Ra2BaAsAt3 (Pmmm, No. 47)
functional: DFT-r2SCAN
computed band gap: 1.38 eV

delafossite copper gallium oxide (R-3m, No. 166)
functional: r2SCANh
computed band gap: 2.19 eV
observed: band gap = 2.55 eV (powder, optical absorption)

Sr2Lu2Hg3O8 (R-3m)
functional: DFT-HSE06
computed band gap: 3.71 eV

Hf2WRe3 (P63/mmc, No. 194)
functional: DFT-PBE
computed band gap: 0.00 eV

LiAg3HfSe4 (P-43m, No. 215)
functional: DFT-HSE06
computed band gap: 2.22 eV

ErAl3O6 (C2/c, No. 15)
functional: DFT-PBE
remark: 4f levels left out
computed band gap: 4.31 eV

LuSiSe3 (R-3)
functional: DFT-HSE06
computed band gap: 2.29 eV

lead hafnate (R3m, No. 160)
functional: DFT-HSE06
computed band gap: 4.10 eV
observed: PbHfO3 (perovskite, Pbam): band gap = 3.4 eV (optical measurement)

Mn3GaH (P4mm, No. 99)
functional: DFT-PBE
computed band gap: 0.00 eV

magnesium orthosilicate (I-42d, No. 122)
functional: DD-r2SCANH
computed band gap: 8.71 eV
observed: Mg2SiO4 (forsterite, Pnma): optical gap = 7.5 eV (single crystal, onset of absorption, possibly excitonic, band gap may be higher, optical transmission)

Ba(OH)F·H2O (Pmc21, No. 26)
functional: r2SCAN+rVV10
computed band gap: 5.70 eV

KFe2SbO5 (R3)
functional: r2SCAN+U
computed band gap: 2.32 eV